formula, symmetry, system, theory, theoretical smallest direct gap [eV], lab value
Ruddlesden-Popper Sr2SnO4, I4/mmm, +1.6% biaxial strain in the (110) plane, LDA (VWN), 2.911, "unstrained Sr2SnO4 (Cmce): optical gap 4.6 eV (roughly, at an unstated temperature, by optical absorption)"
Ge2As2Te5, P-3m1, -, GW (G0W0 from PBE), 0.471, -
ordered Sn1.5Ge1.5N4, R-3m, -, HSE06+D3(BJ), 1.757, -
MoSeTe, -, sheet, AM05, 1.365, -